Calculated properties

| Crystal | Space group | System | Method | Remark | Computed band gap Eg [eV] | expt. |
|---|---|---|---|---|---|---|
| GaN | P63/mmc | on the lattice of AlN | LDA (VWN) | - | 1.71 | unstrained GaN (P63mc): band gap = 3.44 eV (direct) |
| 1T-SnSe2 | P-3m1 | +1% biaxial strain in the (0001) plane | LDA (VWN) | doubtful: the gap is so narrow that the bands may be crossed or inverted | 0.12 | unstrained SnSe2 (CdI2 type (C6), P-3m1): band gap = 1.0 eV (indirect) |
| Al2NP | P3m1, trigonal | - | HSE06 hybrid DFT | - | 0.53 | - |
| Nb2BO | R-3m, rhombohedral | - | DFT (PBE) | - | 0.00 | - |
| intermetallic YbMg2Bi2 | P-3m1, trigonal | +2.4% biaxial strain in the (0001) plane | HSE06 hybrid DFT | 4f levels left out | 0.58 | unstrained YbMg2Bi2 (P-3m1): band gap = 0.3 eV (powder, thermal gap from Arrhenius fit of intrinsic resistivity) |
| paraelectric LiNbO3 | R-3c | - | r2SCAN meta-GGA | - | 2.97 | LiNbO3 (R3c): band gap = 3.97 eV (optical absorption edge) |
| gallium aluminum arsenide Ga2AlAs3 | P3m1, trigonal | +1.5% biaxial strain in the (0001) plane | PBE0 | - | 1.83 | - |
| manganese selenide MnSe2 | Pa-3, cubic | +2% biaxial strain in the (001) plane | DFT (PBEsol) | not the ground state | 0.00 | - |
| glaserite-type K1.5Na0.5CrO4 | - | at 4.5 GPa | DFT (PBE) | - | 2.89 | - |
| Cd3Ga2SnO8 | Cm | - | PBE+D3(BJ) | - | 0.61 | - |
| hafnium platinum selenide HfPtSe4 | P2/m, monoclinic | -3.6% biaxial strain in the (100) plane | DFT (PBEsol) | - | 0.00 | - |
| MgS | P63mc | -1% uniaxial strain along [1-100] | r2SCAN meta-GGA | - | 4.05 | - |
| magnesium zinc oxide MgZn5O6 | Cm, monoclinic | -2% uniaxial strain along [100] | HSE06@PBE | - | 2.94 | - |
| sodium lanthanum zirconium oxide NaLaZr2O6 | Cm, monoclinic | - | DFT (PBE) | - | 3.47 | - |
| ordered In0.25Ga0.75P0.75As0.25 | Cm, monoclinic | - | HSE06@PBE | - | 1.46 | - |
| wurtzite InAs | - | +1% biaxial strain in the (0001) plane | HSE06 hybrid DFT | - | 0.47 | InAs (wurtzite, P63mc): band gap = 0.44 eV (nanostructure, 300 K, polarized photocurrent spectroscopy) |
| niobium tungsten molybdenum selenide NbW2MoSe8 | Imm2, orthorhombic | +2.25% biaxial strain in the (010) plane, other dimensions held | r2SCAN meta-GGA | - | 0.00 | - |
| K2CdSe2O6 | R-3m, rhombohedral | - | HSE06@PBE | - | 5.64 | band gap = 4.77 eV (powder, UV-vis diffuse reflectance) |
| ordered W0.5Mo0.5S1.5Se0.5 | P3m1, trigonal | +2.4% biaxial strain in the (0001) plane, other dimensions held | PBE+D3(BJ) | - | 0.62 | - |
| alpha-quartz GeO2 | P3221 | - | WC | - | 3.39 | band gap = 6.6 eV (hexagonal, quartz type) |
| ordered InTe0.5Se0.5 | R3m, rhombohedral | - | r2SCAN meta-GGA | - | 0.40 | - |
| cadmium cobalt tin oxide CdCo2SnO6 | R3, rhombohedral | - | HSEsol | - | 3.19 | - |
| Pb2Se2VO8Cl | P2_1, monoclinic | +1.5% shear strain between [010] and [100] | DFT (PBEsol) | - | 1.32 | unstrained Pb2Se2VO8Cl (monoclinic): band gap = 2.41 eV |
| ordered Si0.5Ge0.5 | P3m1, trigonal | at 4 GPa | GW (G₀W₀@PBE) | - | 0.82 | Si0.5Ge0.5 (alloy, amorphous): optical gap = 1.45 eV (film, hydrogenated a-Si,Ge:H, about 50 at.% Ge, glow discharge, Tauc plot) |
| HfZrSi2O8 | Pmmm | on the lattice of HfTiSi2O8 | HSE06 hybrid DFT | - | 3.63 | - |
| NiPd3 | Pm-3m | - | DFT (PBE) | - | 0.00 | - |
| Ge2SnMgO4 | P4mm | at 3 GPa | DFT (PBE) | - | 1.44 | - |
| 2H-WTe2 | P6_3/mmc, hexagonal | - | HSE06@PBE | - | 1.21 | WTe2 (1T'): band gap = 0.06 eV (monolayer, film, epitaxial, approximate, spin-orbit gap, STS and ARPES) |
| GeSb2Se4 | - | sheet, -0.8% biaxial strain in its plane | HSE06@PBE | - | 0.60 | - |
| ordered W0.5Mo0.5S0.5Te1.5 | P3m1, trigonal | - | r²SCAN+rVV10 | - | 0.54 | - |
| C15 CaPd2 | Fd-3m, cubic | at 4.5 GPa | AM05 | - | 0.00 | - |
| SnGe2SiO8 | C2/m | -1% biaxial strain in the (001) plane | HSE06@PBE | - | 4.02 | - |